MgPdF6 (R-3): theory against experiment

Volume: calculated: PBE 13.04 Å³/atom; PBE0 12.63 Å³/atom; PET-MAD-S 1.6+D3(BJ) (machine-learned potential) 11.68 Å³/atom; r2SCAN 11.99 Å³/atom; r2SCAN+D3(BJ)-ATM 11.79 Å³/atom; r2SCAN+rVV10 11.6 Å³/atom; PBEsol 12.24 Å³/atom; optB88-vdW 11.99 Å³/atom; LDA 11.2 Å³/atom; PET-OMAD-S (machine-learned potential) 12.28 Å³/atom | experiment: 12.06 Å³/atom (diffraction)